With r2SCAN, we obtain for tetragonal CuO₂ (No. 136) an atomic volume of 9.3 Å^3/atom. In the lab, CuO2 (Fmmm) shows a volume of 18.93 Å³/atom (diffraction). Calculations on tetragonal YZr₄N₄ (No. 87) with r²SCAN+rVV10 yield an atomic volume of 13.9 Å^3/atom. Calculations on monoclinic RbCuTe₃ (No. 14) with r²SCAN+rVV10 yield a D_calc of 5.20 g/cc, a decomposition energy ΔEd (compound minus competing phases) of 97 meV per atom and an atomisation energy per atom of 2.88 eV atom⁻¹. Calculations on monoclinic Tl₃ErSe₃ (No. 11) with r2SCAN yield a formation energy from the elements of -1.11 eV atom⁻¹.